DFT results

According to DFT-PBEsol, In2NP (space group P3m1) (remark: without LO-TO splitting) has a highest phonon wavenumber at q = 0 (without LO–TO splitting) of 523 1/cm.
At the B1WC level, Mg2YNbO6 (space group R3) shows a calculated direct band gap of 5.298 eV.
At the DFT-r2SCAN level, Ba3MoO6 (space group R-3) shows a formation energy per atom of -2.75 eV per atom.
According to DFT-PBEsol, InAl₂B₂N₅ (space group #44) (-3% strain applied along the [001] axis) has a lowest optical-branch frequency at the BZ center (negative for an imaginary mode) of 139.5 1/cm.
At the rVV10 level, SnPtS2TeSe (space group C2/m) shows a B0 of 39 GPa.
According to DFT-PBEsol, ordered TiSi₀.₅Ge₁.₅ (space group #38) (cell parameters taken from Mo₂SiGe₃) has an electron-phonon resistivity at 300 K of 24.7 μΩ·cm.
According to optB88-vdW, NbNiPt (space group C2/c) has a density of states within about 0.4 eV of the Fermi energy of 0.683 states/eV per atom.
At the GAM level, ordered In₀.₄Ga₀.₆As₀.₄Sb₀.₆ (space group #160) (remark: without LO-TO splitting) shows a highest phonon wavenumber at q = 0 (without LO–TO splitting) of 222 1/cm.
At the DFT-HSE06 level, Rb₂MgSiO₄ (space group #121) shows a cell volume per atom of 16.1 Å³/atom.
According to DFT-PBEsol, AlLaAgIn (space group #216) has a calculated band gap of 0.00 eV.
At the DFT-PBEsol level, stannite Cu₂HgSnSe₄ (space group #121) (+1.5% strain applied along the [110] axis) shows a cell volume per atom of 24.2 Å³/atom. As measured, unstrained Cu2HgSnSe4 (I-42m) has a volume of 24.25 Å³/atom (diffraction).
At the DFT-HSE06 level, AlLa₂ (space group #123) (remark: without LO-TO splitting) shows a highest phonon wavenumber at q = 0 (without LO–TO splitting) of 217 1/cm.
At the vdW-DF3-opt2 level, SrMg₂La (space group #123) shows a formation energy per atom of -0.08 eV per atom.
At the r2SCAN+SOC level, HfTa₂NbC₄ (space group #25) (cell parameters taken from HfTa₂VC₄) shows a calculated band gap of 0.00 eV.
According to r2SCAN+rVV10, Hf₃BN₂ (space group #71) (-1.5% equibiaxial strain in (001)) has a density of states within about 0.2 eV of the Fermi energy of 0.213 states/eV per atom, an E(ε) − E(0) of 9.701 meV atom⁻¹ and a mean biaxial stress (tension positive) of -8.677 GPa.
At the DFT-PBEsol level, SrCoO6Cl (space group P312) (remark: doubtful) shows a me* of 1.82 m0.
At the PET-OMAD-S (machine-learned potential) level, ordered ZnSe₀.₃₇₅Te₀.₆₂₅ (space group #156) shows a shear modulus (VRH average) of 24.82 GPa, a Hill Young's modulus EH of 64.43 GPa, a second-order elastic constant C11 of 88.36 GPa, a second-order elastic constant C12 of 39.81 GPa, a second-order elastic constant C13 of 29.32 GPa and a second-order elastic constant C33 of 104.9 GPa.
According to DFT-PBEsol, Ca₂ZnO₃ (space group #71) has a me* of 0.60 m0.
According to PET-MAD-S 1.6 (machine-learned potential), InGaAlN₃ (space group #186) has a shear modulus (VRH average) of 89.04 GPa, a Hill Young's modulus EH of 228.9 GPa, a second-order elastic constant C11 of 305.1 GPa, a second-order elastic constant C12 of 121.4 GPa, a second-order elastic constant C13 of 97.15 GPa and a second-order elastic constant C33 of 362.5 GPa.
At the DFT-PBEsol level, Na2SrPbCl6 (space group R3) (+1.12% shear strain between [11-20] and [1-100]) (remark: without LO-TO splitting) shows a highest phonon wavenumber at q = 0 (without LO–TO splitting) of 221 1/cm.
According to PET-OMAD-S (machine-learned potential), TiNb₃W₂Al₂ (space group #107) has a transverse wave speed cT in a polycrystalline solid of 2.746 km/s and a θD from the mean sound velocity of 360.3 K.
At the DFT-PBEsol level, WTiSi₂ (space group #44) shows a density of states within about 0.2 eV of the Fermi energy of 0.360 states/eV per atom, a Fermi velocity averaged over the Fermi surface of 5.167 10⁵ m/s, a shear modulus (VRH average) of 80.94 GPa, a Hill Young's modulus EH of 212.1 GPa, a ħω_p (directional average) of 4.497 eV and a ρ × λ (directional average) of 14.89 10⁻¹⁶ Ω m².
At the DFT-HSE06 level, ordered KAl₀.₅Ga₀.₅Se₂ (space group #82) (remark: doubtful: it includes the strain energy of another functional's geometry) shows an E_mix (ref. KGaSe₂ and KAlSe₂, both I4̄2d) of 0.377 meV atom⁻¹.
At the r2SCAN+D3(BJ) level, BaSrBiF (space group #129) shows a lowest optical-branch frequency at the BZ center (negative for an imaginary mode) of 33.77 1/cm.